PET-OMat-S (machine-learned potential) run on Pt2GaBi in Pmmn, no. 59, -2% biaxial strain parallel to (001) finished: strain energy per atom = 6.883 meV/atom, average in-plane stress (tensile positive) = -2.668 GPa
r2SCAN+D3(BJ) run on ordered HfS0.5SeTe0.5 in P3m1, no. 156, [11-20]–[0001] shear strain: +1.12% finished: mean distance to the closest neighbouring atom = 2.660 angstrom, min. Hf–1NN distance = 2.559 angstrom, largest Hf–ligand distance in the first coordination shell = 2.868 angstrom
DFT-PBEsol run on GaN (remark: without LO-TO splitting) finished: ω_max(Γ) = 680 1/cm; vs experiment: highest zone-centre phonon = 692 cm⁻¹ (300 K, inelastic x-ray scattering)
PET-OMat-S (machine-learned potential) run on MoPb2 in P6_222, no. 180 (remark: without LO-TO splitting) finished: ω_max(Γ) = 146 1/cm